ordered BeSiSb0.5As1.5 (space group C2) / DD-r²SCANH / calculated Eg^dir: 1.418 eV / 50th-percentile optical transition energy: 4.858 eV
Ti2In2O7 (space group C2/m), +2% (001) biaxial strain / mBJ / calculated Eg^dir: 4.623 eV
HfSiC2 (space group R3m), +2.25% uniaxial strain along [0001], other dimensions held / HSE06 / calculated Eg^dir: 1.625 eV / 50th-percentile optical transition energy: 5.403 eV
SnC2N2Se2 (space group P-1) / LDA / calculated Eg^dir: 2.081 eV
Ga7AlSe5S3 (space group P3m1) / HSE06+D3 / calculated Eg^dir: 2.279 eV
Ca2BaNP (space group P4/mmm), pressure: 3 GPa / HSE06 / calculated Eg^dir: 0.456 eV
OCl2 (space group I41/amd), at 1 GPa / EV93 / calculated Eg^dir: 1.579 eV
digallium pentatelluride (Ga2Te5) (space group Cmc2_1), under uniaxial strain of +1.6% in the [100] direction / r²SCANh / calculated Eg^dir: 1.376 eV; vs experiment: Ga2Te5 (I4/m): smallest direct gap 1.36 eV (film, optical absorption corrected for scattering)
PbCs2F2Cl4 (space group I4/mmm) / HSE06 / calculated Eg^dir: 3.332 eV
ordered Sc0.125Al0.75Ga0.125N (space group P3m1), under uniaxial strain of +3.6% in the [0001] direction / DD-RSH-CAM / calculated Eg^dir: 4.851 eV / 50th-percentile optical transition energy: 10.43 eV
hexaiodobenzene (C6I6), biaxially strained by -2.25% in the (001) plane, cell otherwise fixed / HSE06+D3 / calculated Eg^dir: 2.193 eV / hole effective mass (harmonic mean over directions): 1.464 m_e
C30H36Br2N2O4 (space group P-1), pressure: 1 GPa / vdW-DF2 / calculated Eg^dir: 1.776 eV